Calculated properties

FeSi-type RuSi (space group P213), (001) surface, 21.3 Å film; PBE; theoretical band gap: 0.0 eV [experiment: bulk RuSi (P213): band gap = 0.31 eV (activated resistivity)]
AgCoV (space group No. 44), (100) slab, 7.4 Å thick film; PW91 (remark: doubtful); density of states within about 0.2 eV of the Fermi level: 1.099 states/eV per atom
MgN<sub>2</sub>Sn (space group No. 160), (11-20) slab, 6.8 Å thick film; PBE+D3(BJ); electron affinity: 4.6 eV
alpha-Cl<sub>3</sub>Ti, cadmium substituting for titanium (CdTi), doped with 25% cadmium; PBEsol; net spin moment of the cell: 1.926 μB; largest spin moment on one atom: 0.855 μB
CNNbW (space group No. 156), (11-20) slab, 8.8 Å thick film; PBE; work function: 4.3 eV
MoNbS<sub>2</sub>Se<sub>2</sub> (space group No. 187), neutral sulfur vacancy defect (VS), supercell of 24 atoms; PBE+D3(BJ); mean outward shift of the defect site's first shell of neighbours: 0.142 Å; largest shift of a host atom: 0.345 Å
TiW<sub>6</sub> (space group No. 12), (110) slab, 13.0 Å thick film; PBEsol; density of states within about 0.2 eV of the Fermi level: 0.718 states/eV per atom
ordered W<sub>0.5</sub>Mo<sub>0.5</sub>S<sub>2</sub> (space group No. 164), neutral tungsten vacancy defect (VW), supercell of 36 atoms; r²SCAN+rVV10; theoretical widest gap near the Fermi level: 0.203 eV; theoretical gap between filled and empty levels: 0.203 eV [experiment: undoped W0.5Mo0.5S2 (alloy, P63/mmc): band gap = 1.4 eV (photoluminescence at ambient conditions)]
WTe2 (space group R3m), sheet, 4 layers; PBE (remark: doubtful); ionization potential: 4.7 eV
Bi<sub>2</sub>GeSe<sub>2</sub>Te<sub>2</sub> (space group No. 160); LDA (remark: doubtful: the gap is so narrow that the bands may be inverted); mean electron mass: 0.14 electron masses
HfTiGe2Si2 (space group F222), (110) surface, 4.3 Å film; optB88-vdW (remark: doubtful: it includes the strain energy of another functional's geometry); surface energy: 1.4 J/m²
alpha-B<sub>2</sub>Mo (space group No. 191), (10-11) slab, 8.2 Å thick film; r²SCAN; mean distance to the nearest neighbour: 1.892 Å; distance between the film's outermost nuclei: 6.782 Å; shortest distance between two atoms: 1.641 Å
γ-AlLiO<sub>2</sub>, (001) slab, 9.4 Å thick film; PBE; surface energy: 1.5 J/m²
I<sub>2</sub>N<sub>2</sub>NbW (space group No. 8), two-dimensional (2D) nanosheet, 1 monolayer; LDA (remark: doubtful: the cells may differ in a second way, such as a distortion that only some of them made, so their differences needn't come from the stated change); energy of formation: -0.5 eV per atom
hcp Zn (space group P63/mmc), (0001) surface, 12.0 Å film; PBEsol; work function: 4.2 eV [experiment: work function = 4.26 eV ((0001) face, photoelectric)]
ordered Si<sub>0.5</sub>Ge<sub>0.5</sub> (space group No. 160), (11-20) slab, H-terminated 6.0 Å slab; HSE06@PBE; theoretical smallest direct gap: 2.084 eV